Calculated properties

AlLaSiO in P6<sub>3</sub>mc, P = 2.5 GPa; HSE06; atomic volume: 19 Å³/atom
AgTeS<sub>2</sub> in Pmn2<sub>1</sub>, (010) in-plane biaxial strain of +1%; r²SCAN; atomic volume: 25 Å³/atom
TiCu<sub>2</sub>Sr<sub>2</sub>Se<sub>5</sub> in C2/m; PET-OMat-S (machine-learned potential); atomic volume: 23 Å³/atom
Zn<sub>4</sub>Cd<sub>2</sub>S<sub>5</sub>Se in P3m1; PET-OMat-S (machine-learned potential); atomic volume: 23 Å³/atom
Cd5HgS3Te3 in Cm, -1.6% biaxial strain in the (001) plane; PET-MAD-S 1.6 (machine-learned potential); atomic volume: 30 Å³/atom
CuRh<sub>2</sub>NbTi in Ama2; HSE06; atomic volume: 16 Å³/atom
Sr2HfNiO6 (strontium hafnium nickel oxide) in Fm-3m; r²SCAN; atomic volume: 12 Å³/atom
PdPt<sub>5</sub>S<sub>12</sub> in C2/m; r2SCAN+D3(BJ); atomic volume: 19 Å³/atom
C10H12Cl2AgN4O2 in No. 2; r2SCAN+D3(BJ)-ATM; atomic volume: 10 Å³/atom
Ga<sub>6</sub>Hg<sub>2</sub>CdHf<sub>3</sub> in C2/m; PET-MAD-S 1.6 (machine-learned potential); atomic volume: 18 Å³/atom
CuK<sub>4</sub>RbAs<sub>2</sub> in R-3m; r²SCAN; atomic volume: 31 Å³/atom
SiO2 in P6322; rigid-ion Morse (force field) (remark: doubtful); atomic volume: 17 Å³/atom [observed: SiO2 (P3121): volume 12.58 Å³/atom (diffraction)]